Calculated properties

Task: estimate the rMS-RPBEl result for GaIn5Sb6 (C222) ((010) in-plane biaxial strain of +2%).
Answer: energy difference ΔE with respect to the unstrained lattice 4.881 meV per atom and mean biaxial stress (tension positive) 1.184 GPa

Task: estimate the r2SCAN+D3(BJ) result for In2SeS (P-6m2).
Answer: heat of formation -0.70 eV/atom

Task: estimate the PBE0 result for PtSnS4 (P-4m2).
Answer: computed bandgap energy 2.99 eV

Q: What does r2SCAN give for barium titanium selenide (Pm-3m)?
A: The ρ_calc is 5.430 g/cm3, the average nearest-neighbor distance is 2.736 Å, the lattice constant a is 5.054 Å and the average nearest-neighbor distance at the 2-coordinate Se site is 2.527 Å.

Task: estimate the PET-OMat-S (machine-learned potential) result for TaCo2 (Fd-3m) (-1.5% biaxial strain in the (001) plane).
Answer: atomic volume 12.4 Å³ per atom
As measured, unstrained TaCo2 (Fd-3m) has a volume of 12.59 Å³/atom (diffraction).

Task: estimate the PBEsol result for Ti2BaCaO6 (P4mm) (remark: doubtful).
Answer: harmonic mean of the directional hole effective masses 1.429 mₑ

Task: estimate the r2SCAN result for NbFePb2O6 (Fm-3m) (remark: not the ground state).
Answer: net magnetization 0.50 μB per atom

Q: What does r2SCAN give for In7P2As3Sb2 (R3m) (+1% uniaxial strain along [0001])?
A: The lattice constant a is 4.358 Å, the lattice parameter c is 75.86 Å, the ρ_calc is 5.327 g/cm3, the average nearest-neighbor distance is 2.644 Å, the shortest Sb–neighbor distance in the first coordination shell is 2.759 Å and the largest Sb–ligand distance in the first coordination shell is 2.849 Å.

Task: estimate the r2SCAN+rVV10 result for Sn3NbS2Se6 (P2/m) (uniaxial strain ∥ [001]: -1.5%).
Answer: lattice constant a 6.142 Å, lattice parameter b 3.709 Å, lattice parameter c 13.08 Å, ρ_calc 5.501 g/cm3, average nearest-neighbor distance 2.604 Å and shortest S–neighbor distance in the first coordination shell 2.575 Å

Q: What does PBEsol give for inverse Heusler GaFeMn2 (F-43m) (remark: doubtful)?
A: The lattice constant a is 5.673 Å, the ρ_calc is 8.566 g/cm3 and the average nearest-neighbor distance is 2.456 Å.

Q: What does r2SCAN give for Ni3Mn3Fe (P1) (at the lattice parameters of FeMn3Pd3)?
A: The net magnetization is 0.00 μB per atom.

Task: estimate the MACE-MPA-0 (machine-learned potential) result for ZnCd3S2Se2 (R-3m).
Answer: atomic volume 21.1 Å³ per atom

Q: What does r2SCAN give for Co3Ru6Mo (P3m1) ((10-10) in-plane biaxial strain of +3%)?
A: The lattice parameter c is 21.55 Å, the ρ_calc is 10.78 g/cm3, the average nearest-neighbor distance is 2.599 Å, the shortest Ru–neighbor distance in the first coordination shell is 2.607 Å, the largest Ru–ligand distance in the first coordination shell is 2.766 Å and the strain perpendicular to the (10-10) plane is -2.288 %.

Q: What does PBEsol give for TaAuBr6 (R-3) (at a pressure of 4 GPa)?
A: The electron band mass is 0.98 mₑ.

Q: What does LDA give for HRhS2 (Pmn21)?
A: The heat of formation is -0.49 eV/atom.

Q: What does PET-OMat-S (machine-learned potential) give for CoTi2Te4 (C2/m)?
A: The atomic volume is 22.8 Å³ per atom.

Task: estimate the r2SCAN result for AlNiCo (P3m1) (remark: doubtful).
Answer: GH 74.91 GPa, E_VRH 193.8 GPa, elastic stiffness coefficient c11 255.7 GPa, elastic stiffness coefficient c12 112.1 GPa, elastic stiffness coefficient c13 90.90 GPa and elastic stiffness coefficient c33 312.4 GPa

Q: What does PET-MAD-S 1.6+D3(BJ) (machine-learned potential) give for C18H10Br2N2O4 (P21/c) (at a pressure of 0.5 GPa)?
A: The atomic volume is 10.7 Å³ per atom.
As measured, C18H10Br2N2O4 (P21/c) at ambient pressure has a volume of 11.17 Å³/atom (298 K, diffraction).

Task: estimate the r2SCAN result for Ga7N2P2As3 (R3m).
Answer: atomic volume 18.7 Å³ per atom

Q: What does PBEsol give for Ag3KS2 (R-3m)?
A: The electronic density of states near the Fermi level (within about 0.2 eV) is 0.088 states/eV per atom.

Task: estimate the DD-r2SCANH result for C12H8AgN5O3 (C2) (at a pressure of 6 GPa).
Answer: computed bandgap energy 4.12 eV

Q: What does LDA give for CuSrOF (P4/nmm) (remark: doubtful: it includes the strain energy of another functional's geometry)?
A: The heat of formation is -2.27 eV/atom.

Task: estimate the r2SCAN result for SrPbCu4O6 (C2/m).
Answer: atomic volume 13.5 Å³ per atom

Q: What does LDA give for Al7Cu6Pt (P2/m) (remark: doubtful: it includes the strain energy of another functional's geometry)?
A: The heat of formation is -0.30 eV/atom.

Task: estimate the optB88-vdW result for ZrHf2S (Cmcm) (remark: doubtful: it includes the strain energy of another functional's geometry).
Answer: heat of formation -0.83 eV/atom

Q: What does rSCAN give for Bi2Sb4O8BrCl (I4/mmm) (at the lattice parameters of In2Sb4O8BrCl)?
A: The electron band mass is 0.30 mₑ.

Task: estimate the LDA result for Nb2FeS6 (Cc).
Answer: electronic density of states near the Fermi level (within about 0.4 eV) 0.422 states/eV per atom, near-EF spin polarization 8.81 % and maximum site-projected spin moment 0.788 μ_B

Task: estimate the PBEsol result for Sc2GeSe (Cmcm) (on the lattice of Sc2SiSe).
Answer: electronic density of states near the Fermi level (within about 0.2 eV) 0.439 states/eV per atom

Q: What does PBEsol give for AlCoPt (Pnma)?
A: The incompressibility is 193 GPa.

Q: What does SOGGA11 give for orthorhombic NiGe (Pnma) (+2.4% shear strain between [100] and [001])?
A: The electronic density of states near the Fermi level (within about 0.2 eV) is 0.327 states/eV per atom.

Task: estimate the r2SCAN+D3(BJ) result for AuSe2Br6 (P-1) (at a pressure of 4 GPa).
Answer: lattice constant a 3.890 Å, lattice parameter b 7.489 Å, lattice parameter c 8.556 Å, ρ_calc 5.906 g/cm3, average nearest-neighbor distance 2.401 Å and shortest Br–neighbor distance in the first coordination shell 2.324 Å

Q: What does PET-MAD-S 1.6 (machine-learned potential) give for Au3Ag5 (P4/mmm)?
A: The heat of formation is -0.02 eV/atom.